Calculated properties

[hybrid DFT (HSE06)] MgCd2Se3 in C2/m, monoclinic, Sb(Se) defect (next to 5 Cd and 1 Mg), 1 in 18: calculated max. energy gap near E_F = 0.339 eV, calculated HOMO-LUMO energy gap ΔE_HL = 0.000 eV
[hybrid DFT (HSE06)] Cd6ZnS7 in F222, orthorhombic, Hg(Cd) defect (site 1 of 3), 1 in 12: calculated max. energy gap near E_F = 2.039 eV, calculated HOMO-LUMO energy gap ΔE_HL = 2.039 eV
[HSEsol] Li4NbFe3O12 in P2, monoclinic (remark: not the ground state): calculated max. energy gap near E_F = 1.102 eV, calculated HOMO-LUMO energy gap ΔE_HL = 1.102 eV, largest single-site spin moment (m_max) = 2.691 Bohr magnetons
[hybrid DFT (HSE06)] ordered Sc0.75Ga0.25N in Cmmm, orthorhombic: calculated max. energy gap near E_F = 1.583 eV, calculated HOMO-LUMO energy gap ΔE_HL = 1.583 eV
[hybrid DFT (HSE06)] Bi2O2Te in I4/mmm, tetragonal, Sb(Bi) defect, 25% Sb: calculated max. energy gap near E_F = 0.426 eV, calculated HOMO-LUMO energy gap ΔE_HL = 0.426 eV
[DFT (LDA)] RaPdO3 in P63mc: calculated max. energy gap near E_F = 1.367 eV, calculated HOMO-LUMO energy gap ΔE_HL = 1.367 eV
[DFT-PBEsol] orthorhombic Ba2In2O5: calculated max. energy gap near E_F = 0.992 eV, calculated HOMO-LUMO energy gap ΔE_HL = 0.992 eV [experimental value: optical gap 2.94 eV (at an unstated temperature, by diffuse reflectance spectroscopy, on a polycrystal)]
[hybrid DFT (HSE06)] CaLa2O4 in Fd-3m, cubic, S(O) defect, 1 in 32: calculated max. energy gap near E_F = 4.545 eV, calculated HOMO-LUMO energy gap ΔE_HL = 4.545 eV
[GW (G0W0@r2SCAN)] CuZn2AlS4 in I-42m: calculated max. energy gap near E_F = 2.752 eV, calculated HOMO-LUMO energy gap ΔE_HL = 2.752 eV
[hybrid DFT (HSE06)] Sn2BiSb3Te8 in R3m: calculated max. energy gap near E_F = 0.578 eV, calculated HOMO-LUMO energy gap ΔE_HL = 0.578 eV
[DD-r2SCANH] Sr2CaPbTe4 in P2/m, monoclinic, V(Te)[0] defect (next to 1 Ca, 2 Pb and 3 Sr), 32-atom cell: calculated max. energy gap near E_F = 1.614 eV, calculated HOMO-LUMO energy gap ΔE_HL = 1.614 eV
[hybrid DFT (HSE06)] MgAl2O4 spinel in Fd-3m, Se substituting for O, 1 in 32: calculated max. energy gap near E_F = 5.312 eV, calculated HOMO-LUMO energy gap ΔE_HL = 5.312 eV